Calculated properties

## Au2BrI (Cmme), point defect Zn_Au (6-fold site), 1 out of 16
r2SCAN+D3(BJ) results
remark: doubtful: a label or description may not fit the structure that was computed
mean distance between the dopant and its 6 nearest neighbours: 2.787 Å

## Sr2ScO3F (P4/nmm)
r2SCAN results
a: 4.044 Å
lattice parameter c: 12.88 Å

## ThZrTiO6 (Cm), (010) facet, thickness t = 7.8 Å
r2SCAN+rVV10 results
remark: doubtful: it includes the strain energy of another functional's geometry
γ_surf: 1.21 J/m^2

## Tl2RuCl2Br4 (C2/m)
HISS results
magnetic moment: 0.22 μ_B/atom

## TiSn3S2Se6, Te substituting for S (next to 2 Sn and 1 Ti) in a sheet, 12.5% Te
PBEsol results
density of states within about 0.4 eV of the Fermi energy: 0.215 states/eV per atom

## Cs2Cu3SnF12 (R-3m)
SCAN0 results
remark: not the ground state
computed width of the largest electronic gap close to E_F: 6.434 eV
computed E_LUMO − E_HOMO: 6.434 eV
maximum local spin moment: 0.868 μ_B
lab value: Cs2Cu3SnF12 (monoclinic low-temperature phase, P21/c): ordered moment = 0.52 μB (for Cu, 10 K, neutron powder diffraction)

## BaLaMn2S5 (P4/mmm)
r2SCAN results
remark: not the ground state
density of states within about 0.4 eV of the Fermi energy: 0.154 states/eV per atom
spin polarization near the Fermi level: 97.47 %
maximum local spin moment: 4.074 μ_B

## HfTa2Nb2, (0001) thin film, approximately 10 Å thick, indexed in the ordered unit cell, with V on the outermost Ta sites
LDA+SOC results
work function φ: 4.31 eV

## BiSbGeO5 (Cm)
SCAN results
remark: doubtful: it includes the strain energy of another functional's geometry
E_form: -1.51 eV per atom

## Sr4PbO5 (I4), neutral point defect Pb_Sr, pure-element reservoirs, 30-atom supercell
r2SCAN results
energy of formation: 3.79 eV

## Cs3AgAuI (C2/c)
HSE06 results
remark: doubtful
hole effective mass m_h* harmonically averaged over directions: 1.121 m0

## Cu8Al, (100) thin film, thickness ≈ 8 Å, indexed as {110} in the underlying cubic cell, Ni substituted for the outermost Cu
SOGGA results
computed electronic band gap: 0.00 eV

## Al3AsSb2 (P63mc), (10-10) facet, thickness t = 7.3 Å
PET-MAD-S 1.6 (machine-learned potential) results
γ_surf: 0.57 J/m^2

## ThSi2-type YSi2, point defect Nb_Si, 1 out of 20
r2SCAN results
lattice parameter c: 14.54 Å
mean distance between the dopant and its 3 nearest neighbours: 2.446 Å
volume change per atom: 2.091 %

## AgP2F12, point defect As_P in a sheet, 1 out of 6
r2SCAN results
work function φ: 9.83 eV

## PtSe (P42/m)
WC results
remark: doubtful: it includes the strain energy of another functional's geometry
E_form: -0.10 eV per atom

## Ti3AlC (Pm-3m), point defect As_Al, 25% As-doped
N12 results
density of states within about 0.4 eV of the Fermi energy: 0.720 states/eV per atom

## SrAuAs (I41md)
LDA results
density of states within about 0.2 eV of the Fermi energy: 0.290 states/eV per atom

## Al2TaNbO8 (Cm), neutral O vacancy (site 6 of 8), 36-atom cell, from the pure elements
r2SCAN+rVV10 results
remark: doubtful: it includes the strain energy of another functional's geometry
energy of formation: 6.81 eV

## SnZnS2, point defect Cu_Zn in a sheet, 1 out of 8
GAM results
remark: doubtful
CBM depth below vacuum: 5.58 eV

## Ti3Te4 (C2/m), (110) surface, 7.1 Å film
MVS results
CBM depth below vacuum: 4.66 eV

## Zr2Ge (I4/mmm)
r2SCAN+rVV10 results
mean atomic volume: 19.8 Å^3/atom

## Ti3Rh2Pt2 (C2/m)
PBEsol results
E_form: -0.84 eV per atom

## Cu5Zn2Al, (100) film, about 7 Å thick ({110} on the underlying tetragonal axes)
GAM results
work function φ: 4.18 eV